Calculated properties

Ta₆S (C2/c, monoclinic) was studied in DFT-r2SCAN, where its atomic volume equals 17.5 Å³/atom. As measured, Ta6S (C2/c) has a volume of 17.44 Å³/atom (diffraction).

CsHf2N3 (Cmc21) was studied in DFT-r2SCAN, where its atomic volume equals 18.2 Å³/atom.